Calculated properties

Pd₁₂InSn₂ [I4/m] (fixed Ag₁₂InSn₂ cell) was studied in GGA-PBEsol, where its computed band gap E_g equals 0.00 eV. ThCr2Si2-type BaRh₂As₂ [I4/mmm] (+2% strain applied along the [001] axis) was studied in WC, where its computed band gap E_g equals 0.00 eV. C₇H₈N₄S [P2₁] (at 2 gigapascals) was studied in r2SCAN+D3(BJ), where its computed band gap E_g equals 2.53 eV. CdCoF5 [Immm] (spins ferromagnetic) was studied in HSE, where its computed band gap E_g equals 3.40 eV. SOBr₂ [P2₁/m] was studied in RS-DDH, where its computed band gap E_g equals 4.12 eV. Within r²SCAN, AlGaSSe₂ [P4₃] is found to have a computed band gap E_g of 2.71 eV. Within HSE, Bi₂Si₃O₉ [P6₃/m] (+1.2% strain applied along the [11̄00] axis) is found to have a computed band gap E_g of 5.06 eV. Within HSE, YbRu₂O₄ [P2/m] (remark: 4f levels left out) is found to have a computed band gap E_g of 0.00 eV. SrCaSCl₂ [P2/m] was studied in HSE, where its computed band gap E_g equals 4.71 eV. CaPdCu [Imma] was studied in HSE, where its computed band gap E_g equals 0.00 eV. Within HSE, Cs₄BeAsP [R3m] is found to have a computed band gap E_g of 1.56 eV. In the lab, unstrained LaAlO3 (perovskite) shows a band gap of 5.6 eV (d-state bandgap). cubic LaAlO₃ [Pm3̄m] (under biaxial strain of +2% in the (001) plane, other dimensions fixed) was studied in GW (G0W0 from PBE), where its computed band gap E_g equals 4.46 eV. Within HSE, Ba₂SrSn₂O₇ [I4/mmm] (at 5 gigapascals) is found to have a computed band gap E_g of 4.13 eV. Within OFR2, Cu₂Ni₃Sn₂ [C2/m] ((001) in-plane biaxial strain of +1.5%) is found to have a computed band gap E_g of 0.00 eV. Within HSE, SrAg₃Al₂ [P6/mmm] (-3% strain applied along the [0001] axis) is found to have a computed band gap E_g of 0.00 eV. BaPd₅ [P6/mmm] (fixed BaAu₅ cell) was studied in GGA-PBEsol, where its computed band gap E_g equals 0.00 eV. Within HSE06@PBE, HfZrO4 [Cmmm] is found to have a computed band gap E_g of 5.64 eV. Within r2SCAN+SOC, MoPd₈ [I4/mmm] is found to have a computed band gap E_g of 0.00 eV. Within GGA-PBEsol, Y₄N₂STeSe [P1̄] (P1̄ atomic arrangement with 80% mixed pairs) is found to have a computed band gap E_g of 1.17 eV. ZrNH [P4₂22] was studied in LAK, where its computed band gap E_g equals 0.73 eV. Ca₂FeRu₃Si₂P₂ [Cm] was studied in mBEEF, where its computed band gap E_g equals 0.00 eV. PtRhCo₈ [P4/m] ((001) in-plane biaxial strain of +2%) was studied in GGA-PBEsol, where its computed band gap E_g equals 0.00 eV. When unstrained KTaO3 (Pm-3m) is measured, the band gap is 3.6 eV (powder, diffuse reflectance absorption spectroscopy). Within r²SCAN, cubic KTaO₃ ((110) in-plane biaxial strain of +2%) is found to have a computed band gap E_g of 2.43 eV. C₂I₄O₂Pt₂ [C2/c] (at 6 gigapascals) was studied in HSE06+D3, where its computed band gap E_g equals 2.12 eV.